Calculated properties

Br₂IKSn (Pnma) by DFT-r2SCAN -> cell volume per atom 38.0 Å3/atom
Pd₁₅Se₂ (Pmma) by DFT-r2SCAN (remark: the magnetic order is undecided) -> site magnetic moment (max.) 0.46 μB, magnetization 0.15 T, magnitude of the spin polarisation P at the Fermi energy 49 %, ferromagnetic stabilization energy relative to the lowest competing magnetic order 0.0 meV per magnetic atom
NZr₂ (I4₁/amd) by DFT-r2SCAN -> mass density 6.62 g/cm3, E_coh per atom 6.76 eV/atom, density of states at the Fermi energy 0.413 per eV per atom
GaKOS (Cmcm) by DFT-HSE06 -> computed direct band gap 3.86 eV
SrLa2ZnO5 (I4/mcm) by DFT-r2SCAN -> shear modulus of elasticity 50 GPa, Young modulus 130 GPa
O₄S₅ThY₂Zn₄(1 0 1) surface (P4̄m2) by DFT-r2SCAN -> surface formation energy 0.87 J m-2
HgTeTh₂ (I4/mmm) by r2SCAN+rVV10 -> cell volume per atom 27.9 Å3/atom
ZrAs3 (P21/m), no spin by r2SCAN+D4 -> computed Eg 0.00 eV
ordered K₀.₅Na₀.₅BiTe₂ (R3̄m) by r2SCAN+rVV10 -> net magnetic moment μ 0.00 μB/atom
Na2LaSb4O12Br (R-3) by r2SCAN+rVV10 -> formation energy from the elements -1.95 eV/atom
Be₆Hg₃₂LiMoSe₄₀ (P4̄) by r2SCAN+rVV10 -> formation energy from the elements -0.33 eV/atom
Co₂GeNi₈ (C2/m) by DFT-r2SCAN -> computed Eg 0.00 eV
CdScHf2N2 (P63/mmc) by DFT-r2SCAN -> mass density 10.02 g/cm3, decomposition energy (negative if stable) 55 meV/atom, E_coh per atom 5.96 eV/atom, density of states at the Fermi energy 0.36 per eV per atom
Mg7Ga8SiSe12S8 (P3m1) by HSE06+D3 -> formation energy from the elements -1.04 eV/atom
BaAl2O4 (P212121) by DFT-r2SCAN -> net magnetic moment μ 0.00 μB/atom
β-gallium(III) selenide by r2SCAN+rVV10 -> shear modulus of elasticity 25 GPa, Young modulus 61 GPa; vs experiment: Ga2Se3 (F-43m): Young's modulus 60.5 GPa (Berkovich nanoindentation)